Calculations on Ga2In3AsP4 [Imm2] with DFT (PBEsol) yield a volume of 23.7 Å³/atom.
Calculations on SnCsF2Br [Cm] (-0.75% uniaxial strain along [010]) with DFT (PBEsol) yield a lattice constant a of 7.029 Å, a lattice constant b of 7.079 Å, a lattice constant c of 6.034 Å, a density of 4.150 g/cm³, a mean distance to the nearest neighbour of 2.410 Å and a shortest distance from Sn to its first shell of neighbours of 2.062 Å.
Calculations on rock-salt cadmium(II) sulfide [Fm-3m] (+1.5% uniaxial strain along [001]) with PBEsol+D3(BJ) (remark: without LO-TO splitting) yield a highest zone-center phonon of 174 cm-1. When CdS (F-43m) is measured, the highest zone-centre phonon is 246 cm⁻¹ (film, 4.1 nm, 100 K, in situ resonant Raman).
Calculations on Zn3MgSe4 [Pm] with DSH yield a computed band gap of 3.29 eV.